Calculated properties

## MoW₂S₆ [Cm], atomically thin sheet, 2 layers
SCAN results
directional harmonic mean hole mass ⟨1/m_h*⟩⁻¹: 1.176 m0

## MgZn₃F₈ [Immm]
r2SCAN meta-GGA results
cell volume per atom: 11.4 Å³ per atom

## BiSbSeTe₂ [Cm], As_{Se} (3-fold site), 1 in 6
PBEsol+D3(BJ) results
remark: doubtful
net μ_spin per cell: 0.001 μB
maximum local spin moment: 0.000 μB

## gamma-germanium(IV) nitride [Fd3̄m]
DFT (PBEsol) results
cell parameter a: 8.248 Å
crystallographic density D_x: 6.484 g/cm³
average nearest-neighbor distance: 1.930 Å
avg. distance from Ge to its 4 NNs: 1.965 Å
experimental value: a = 8.213 Å (powder, X-ray diffraction), density = 6.57 g/cm³ (γ, spinel)

## HfTiTe₃Se, atomically thin sheet
DFT (PBE) results
average nearest-neighbor distance: 2.708 Å
thickness t measured between outermost atomic centres: 3.635 Å
cell parameter a: 3.806 Å
b lattice parameter: 6.610 Å
avg. distance from Se to its 3 NNs: 2.596 Å
avg. distance from Te to its 3 NNs: 2.853 Å

## SiC2N4 [Pn-3m], B substituting for C, 1 in 8
DFT (PBE) results
substitution energy: 0.42 eV

## ScInN2 [P4/mmm]
DFT (PBEsol) results
effective mass of electrons: 0.12 m0

## WMoC [P2₁2₁2], (010) surface, 5.2 Å film
DFT (PBE) results
surface energy per unit area: 3.22 J m-2